DFT results

tetragonal Ca₂Ir₃As₄ in P4mm, uniaxially strained by -0.75% along [001] by r2SCAN => a-axis lattice constant 4.163 Å, lattice parameter c 9.878 Å, D_calc 9.279 g/cm3, average nearest-neighbor distance 2.591 Å, minimum first-shell distance around As 2.378 Å, maximum first-shell bond length around arsenic 2.527 Å
monoclinic hexaindium heptasulfide in P2₁/m, biaxially strained by +0.75% in the (001) plane by r2SCAN => a-axis lattice constant 9.238 Å, lattice constant b 3.938 Å, lattice parameter c 17.25 Å, D_calc 4.944 g/cm3, average nearest-neighbor distance 2.604 Å, minimum first-shell distance around In 2.527 Å; vs expt.: In6S7 (P21/m): a = 9.088 Å (on the paper's own axes)
tetragonal GdAgOSe in P4/nmm, biaxially strained by +1.5% in the (001) plane by PBEsol => a-axis lattice constant 4.006 Å, lattice parameter c 9.030 Å, D_calc 8.252 g/cm3, average nearest-neighbor distance 2.511 Å, minimum first-shell distance around Se 2.737 Å, maximum first-shell bond length around selenium 2.737 Å
HfZr2S3Se3 in R3 by r²SCAN+D3(BJ) => a-axis lattice constant 6.429 Å, lattice parameter c 18.07 Å, D_calc 5.347 g/cm3, average nearest-neighbor distance 2.583 Å